r2SCAN+rVV10 run on CrSBr (space group Pmmn) (remark: the magnetic order is undecided) finished: maximum local magnetic moment = 2.78 Bohr magnetons, magnetization = 0.52 T, energetic preference for ferromagnetism over the lowest-lying alternative ordering = 0.0 meV per magnetic atom; vs expt.: ordered moment = 3.09 μB (orthorhombic FeOCl-type, for Cr, 1.8 K, neutron powder diffraction), saturation moment per atom = 0.9167 μB (orthorhombic layered van der Waals, single crystal, in a saturating field, magnetization)
r2SCAN meta-GGA run on orthorhombic GaMoSi (space group Cmcm) finished: maximum local magnetic moment = 0.44 Bohr magnetons, magnetization = 0.00 T, absolute DOS spin polarization at E_F = 0.00 %, energetic preference for ferromagnetism over the lowest-lying alternative ordering = -19.2 meV per magnetic atom